Simulation summary

## BiSbOS$_2$ [No. 129], -3% biaxial strain in the (001) plane
rVV10 results
volume: 21 A^3/atom

## ordered Hf$_{0.5}$Zr$_{0.5}$Se$_2$ [No. 12]
rVV10 results
volume: 26 A^3/atom

## CuSnF$_6$ [No. 2], -4.5% uniaxial strain along [010]
r²SCAN+rVV10 results
volume: 12 A^3/atom
experiment: unstrained CuSnF6 (P-1): volume 13.44 Å³/atom (diffraction)

## SrHg$_3$Ga [No. 107]
DFT-PBEsol results
volume: 25 A^3/atom

## TaNb$_2$Au$_6$ [No. 166], at 8 GPa
hybrid DFT (HSE06) results
volume: 16 A^3/atom

## Sc$_4$PdHg [No. 123]
r²SCAN+rVV10 results
volume: 21 A^3/atom

## Ti2Mn2AlGa3 [I4mm]
MACE-MPA-0 (machine-learned potential) results
volume: 15 A^3/atom

## Nb$_4$Au [No. 12]
hybrid DFT (HSE06) results
volume: 18 A^3/atom

## TiNb$_2$Si$_2$C$_5$ [No. 156]
DFT (LDA) results
volume: 12 A^3/atom

## LaRh$_2$B$_2$C [No. 139]
r²SCAN-L results
volume: 13 A^3/atom

## ordered Hf$_{0.5}$Zr$_{0.5}$SiO$_4$ [No. 82], +1.2% biaxial strain in the (001) plane
PET-OMat-S (machine-learned potential) results
volume: 10 A^3/atom

## BaMg2In2 [I4/mmm]
PET-MAD-S 1.6 (machine-learned potential) results
volume: 30 A^3/atom

## 2H-carborundum
PET-OMAD-S (machine-learned potential) results
volume: 10 A^3/atom
experiment: volume 10.34 Å³/atom (diffraction)

## calcium nickel nitride [No. 131]
DFT (r2SCAN) results
volume: 15 A^3/atom
experiment: volume 14.98 Å³/atom (diffraction)

## Cd$_2$HgBe$_2$Te$_5$ [No. 160]
hybrid DFT (HSE06) results
volume: 30 A^3/atom

## hR24-tungsten triboride
hybrid DFT (HSE06) results
volume: 9 A^3/atom